First-principles data

fluorite-type lanthanum dihydride, (001)-plane biaxial strain: +3%; SevenNet-0 (machine-learned potential); energy relative to the unstrained cell 5.545 meV/atom; mean in-plane stress, positive in tension 2.037 GPa
NaCl-type barium monosulfide, (001)-plane biaxial strain: -1%; DFT (PBEsol); bulk modulus 50 GPa [measured: unstrained BaS (Fm-3m): bulk modulus 55.1 GPa (diamond-anvil powder XRD)]
InAl₃As₄ (space group P4̄3m, No. 215); GFN1-xTB (tight binding); volume 22.6 Å³/atom
MgZnSe₂ (space group R3̄m, No. 166), -3.6% strain along the [0001] axis, no transverse cell relaxation; DFT (PBE); energy relative to the unstrained cell 10.70 meV/atom; uniaxial stress, positive in tension -4.717 GPa
RuMo (space group R-3m); DFT (PBEsol); volume 14.4 Å³/atom
aluminium nitride (AlN); GW (G0W0 from PBE); calculated smallest direct gap 5.785 eV [measured: band gap 6.1 eV (wurtzite, 0 K)]
Zr₃NbC₄ (space group Pm3̄m, No. 221); PET-OMAD-S (machine-learned potential); shear modulus (Hill average) 152.3 GPa; Young's modulus (Hill average) 373.6 GPa; highest zone-centre vibration of the computed cell 560.7 cm⁻¹; energy of mixing from ZrC and NbC in the Fm-3m structure -27.39 meV/atom; Poisson's ratio (Hill average) 0.226; longitudinal speed of sound in a polycrystal 7.819 km/s
rock-salt BaTe (space group Fm-3m); HSE06@PBE; calculated smallest direct gap 2.575 eV
antifluorite dirubidium sulfide (space group Fm3̄m, No. 225), (001)-plane biaxial strain: +1.6%; DFT (PBEsol); bulk modulus 17 GPa
α-anhydrous beryllium sulfate, (001)-plane biaxial strain: -2.4%; DFT (PBEsol); elastic constant C33 106.7 GPa; elastic constant C44 38.34 GPa; energy relative to the unstrained cell 2.428 meV/atom; mean in-plane stress, positive in tension -1.136 GPa; Poisson's ratio (Hill average) 0.133; longitudinal speed of sound in a polycrystal 5.694 km/s
InBN2 (space group P-4m2), -1% biaxial strain in the (001) plane; HSE06@PBE; calculated band gap 1.94 eV
w-boron nitride (space group P6₃mc, No. 186), under an applied pressure of 10 GPa; DFT-LDA; calculated band gap 4.90 eV [measured: BN (hexagonal, P63/mmc) at ambient pressure: band gap 6.4 eV (approximate)]
tungsten diboride (WB₂) (space group R3̄m, No. 166); PET-OMat-S (machine-learned potential); volume 9.2 Å³/atom [measured: WB2 (P6/mmm): volume 8.03 Å³/atom (diffraction)]
WMo₃ (space group P2/m, No. 10); EAM (force field); shear modulus (Hill average) 132.5 GPa; Young's modulus (Hill average) 344.8 GPa; Poisson's ratio (Hill average) 0.301; longitudinal speed of sound in a polycrystal 6.118 km/s; transverse speed of sound in a polycrystal 3.265 km/s; elastic Debye temperature 433.2 K
AlBAs₂ (space group P4̄m2, No. 115), under an applied pressure of 6 GPa; PET-OMat-S (machine-learned potential); volume 17.5 Å³/atom
B2 PdIn; DFT (PBE); density of states within about 0.2 eV of the Fermi level 0.392 states/eV per atom; mean Fermi velocity 9.521 10⁵ m/s; Drude plasma energy (mean over directions) 7.516 eV; resistivity times mean free path, ρλ (mean over directions) 8.951 10⁻¹⁶ Ω m²
ScAlN2 (space group P3m1); DFT (PBEsol) (remark: without LO-TO splitting); highest zone-center phonon 660 cm-1
NaAuTe (space group P6₃/mmc, No. 194); r2SCAN meta-GGA; volume 26.7 Å³/atom [measured: volume 25.54 Å³/atom (diffraction)]
HgZnSe₂ (space group P3m1, No. 156); DFT-LDA; formation energy -0.41 eV/atom
NaSrSb (space group P6̄2m, No. 189); PET-MAD-S 1.6 (machine-learned potential); volume 31.7 Å³/atom
Ta₃Ni (space group Pm3̄m, No. 221); EAM (force field); volume 15.2 Å³/atom
GaScN2 (space group R3m); DFT (PBEsol); density 4.618 g/cm³; mean distance to the nearest neighbour 1.988 Å; lattice constant a 3.305 Å; lattice constant c 16.27 Å; mean distance from the Sc site to its 4 nearest neighbours 2.062 Å
MgCNi₃ (space group Pm3̄m, No. 221); DFT-LDA; volume 10.5 Å³/atom
MgBe₇ (space group P6̄m2, No. 187); DFT (PBEsol); highest zone-centre vibration of the computed cell 610.3 cm⁻¹